Computed values

| compound | symmetry | system | lab value | functional | remark | result |
|---|---|---|---|---|---|---|
| ZrFePt4 | F-43m | - | - | r²SCAN | - | ρ 15.31 g/cc; mean nearest-neighbour distance 2.754 Å; lattice parameter a 7.383 Å; Pt-site bond length averaged over the 6 nearest neighbours 2.610 Å |
| Sn7Ge5 | Cm | - | - | GFN1-xTB (tight binding) | doubtful: it relaxed to a cell whose proportions differ from the given one's by over 8% | average volume per atom 20.3 A^3/atom |
| C11H7N | P21, #4 | - | - | HSE06+D3 | - | lattice parameter a 3.991 Å; lattice parameter b 13.52 Å; cell length c 7.359 Å; ρ 1.304 g/cc; mean nearest-neighbour distance 1.140 Å; lattice parameter β (conventional cell) 100.7 degrees |
| L10 CoPt | P4/mmm, #123 | +4.5% (001) biaxial strain | unstrained CoPt (P4/mmm): net moment 1.2 μB/atom | LDA | - | net spin moment 1.13 μ_B/atom |
| Ag2HfSe3 (silver hafnium selenide) | C2/m, #12 | - | - | r²SCAN | doubtful | directionally averaged hole effective mass (harmonic mean) 0.819 m_e |
| intermetallic EuCd | Pnma, #62 | - | - | HSE12s | doubtful: it relaxed to a cell whose proportions differ from the given one's by over 8% | calculated band gap 0.00 eV |
| ordered Zn0.2Cd0.8S0.8Se0.2 | P1, #1 | ε_[010] = -1.5%, uniaxial | - | r²SCAN | - | energy relative to the unstrained structure 1.071 meV per atom; longitudinal stress in uniaxial tension (+) or compression (−) -0.809 GPa |
| Te | R-3 | - | Te (P3121): volume 33.99 Å³/atom (diffraction) | PBEsol | doubtful: it relaxed to a cell whose proportions differ from the given one's by over 8% | average volume per atom 33.0 A^3/atom |